With HSE06, we obtain for Ga₂S₂Te (No. 109) (under biaxial strain of -3% in the (110) plane) a calculated lowest direct bandgap of 2.954 eV.
Calculations on Hf₂Co₃Zn (No. 164) with SevenNet-0 (machine-learned potential) yield a bulk modulus B of 162 GPa.
With r²SCAN, we obtain for MgAs₄O₈ (No. 2) an energy at which optical absorption first reaches 10 per micrometre of 3.173 eV, an optical reflectivity at a wavelength of 589 nm of 15.07 %, an index of refraction n for 589 nm light of 2.267, an extinction coefficient κ (λ = 589 nm) of 0.051, an index of refraction n for 193 nm light of 2.041 and an extinction coefficient κ (λ = 193 nm) of 1.152.
Calculations on Mg2V3O8 (C2/m) (+3% biaxial strain in the (001) plane) with GAM yield a magnetic moment per atom of 0.08 μB per atom.
Calculations on TiNbAlC (No. 164) (P-3m1-type order, 17% pairs of dissimilar atoms) with WC yield a DOS near E_F (about ±0.4 eV) of 0.366 states/eV per atom.
With r²SCAN, we obtain for CuCr₅Se₈ (No. 216) a magnetic moment per atom of 1.07 μB per atom.
Calculations on Mn₃ZnSeTe₃ (No. 156) with PET-OMat-S (machine-learned potential) yield a formation energy from the elements of -0.25 eV/atom.
With PET-OMat-S (machine-learned potential), we obtain for V3C (Pnma) a mean atomic volume of 11.0 A^3/atom.
Calculations on Au₂BiSe (No. 166) with GGA-PBEsol yield a bulk modulus B of 96 GPa.
With HSE06, we obtain for CoCu₄Al₂ (No. 107) a DOS near E_F (about ±0.2 eV) of 0.307 states/eV per atom, a spin polarization near the Fermi level of -10.35 % and a largest on-site spin moment of 2.178 μ_B.
With r²SCAN, we obtain for AlBPSb (Pm) a DOS near E_F (about ±0.2 eV) of 0.086 states/eV per atom.
Calculations on phenacite-type Ge₃N₄ (+1.2% shear deformation between [1-100] and [11-20]) with MS0 yield a m_e* of 0.24 mₑ.
Calculations on rock-salt YSe (+0.8% axial strain in the [001] direction) with GGA-PBEsol yield a DOS near E_F (about ±0.2 eV) of 0.492 states/eV per atom, an average Fermi velocity of 8.444 10⁵ m/s, an elastic strain energy of 0.796 meV/atom and a σ (uniaxial, tension positive) of 1.600 GPa.
Calculations on MnPt₁₅ (No. 221) with r²SCAN yield a mean atomic volume of 15.5 A^3/atom.
Calculations on ordered Mg₁.₅Hg₀.₅Au (No. 123) with PET-OMat-S (machine-learned potential) yield a formation energy from the elements of -0.48 eV/atom.
Calculations on MgSnP₂O₈ (No. 12) with DD-PBE0 yield a calculated E_g of 6.70 eV.
With r2SCAN+D3(BJ), we obtain for p-chloranil (C₆Cl₄O₂) (pressure: 4.5 GPa) a mean atomic volume of 13.8 A^3/atom. When C6Cl4O2 (P21/c) at ambient pressure is measured, the volume is 17.01 Å³/atom (100 K, diffraction).
With HSE06, we obtain for Ti₄W₅ (No. 139) a calculated E_g of 0.00 eV.
With GGA-PBEsol, we obtain for V₃MnO₈ (No. 8) a formation energy from the elements of -2.26 eV/atom.
Calculations on CdMnGe (No. 129) (lattice fixed to that of CdMnSi) with HSE06 (remark: doubtful) yield a largest on-site spin moment of 4.240 μ_B.
With HSE06, we obtain for Cu₂CdGeS₄ (No. 39) a mean atomic volume of 20.2 A^3/atom. Experiment gives Cu2CdGeS4 (Pmn21) a volume of 19.85 Å³/atom (diffraction).
Calculations on Hf₂AuAl (No. 139) with SCAN+rVV10 yield a formation energy from the elements of -0.58 eV/atom.
Calculations on W₂Ru₇Pt (No. 156) with SevenNet-0 (machine-learned potential) yield a lowest ω_opt(Γ) (< 0 if imaginary) of 21.67 1/cm.
Calculations on B1 YTe with GGA-PBEsol (remark: without LO-TO splitting) yield a highest Γ-point phonon frequency of 177 1/cm.
Calculations on Gd2Pd6In (P-3m1) with SevenNet-0 (machine-learned potential) yield a bulk modulus B of 96 GPa.
Calculations on Sc₂In₂N₃F₃ (No. 5) with GGA-PBEsol yield an energy at which optical absorption first reaches 10 per micrometre of 2.726 eV, an optical reflectivity at a wavelength of 589 nm of 22.91 %, an index of refraction n for 589 nm light of 2.834, an extinction coefficient κ (λ = 589 nm) of 0.081, an index of refraction n for 193 nm light of 1.727 and an extinction coefficient κ (λ = 193 nm) of 1.318.
Calculations on KRuF₂Cl₂ (No. 123) with r²SCAN yield a DOS near E_F (about ±0.2 eV) of 0.467 states/eV per atom, a spin polarization near the Fermi level of -94.84 % and a largest on-site spin moment of 0.835 μ_B.
With HSE06+D3, we obtain for C₃₈H₂₂ (No. 14) (pressure: 2 GPa) a m_e* of 2.63 mₑ.
Calculations on Ag₃InAl₂Se₆ (No. 82) (pressure: 2 GPa) with r²SCAN yield a ΔV/V of -3.245 %.
With SCAN+rVV10, we obtain for HfSiO₄ (No. 216) (+1.2% axial strain in the [110] direction) a calculated E_g of 5.19 eV. Measurements on unstrained HfSiO4 (amorphous) find a band gap of 6.0 eV.
Calculations on MnGe (Pm-3m) with GGA-PBEsol yield a magnetic moment per atom of 0.43 μB per atom. Experimentally, MnGe (cubic B20 (FeSi type), P213) has a saturation moment per atom of 1 μB (ceramic, high-field magnetisation).
Calculations on ε-FeSi (P213) (-4.5% biaxial strain in the (110) plane) with N12 (remark: doubtful: the gap is so narrow that the bands may be crossed or inverted) yield a calculated E_g of 0.04 eV. In experiments on unstrained FeSi (B20 cubic chiral, P213), the band gap is 0.06 eV (single crystal, electrical resistivity).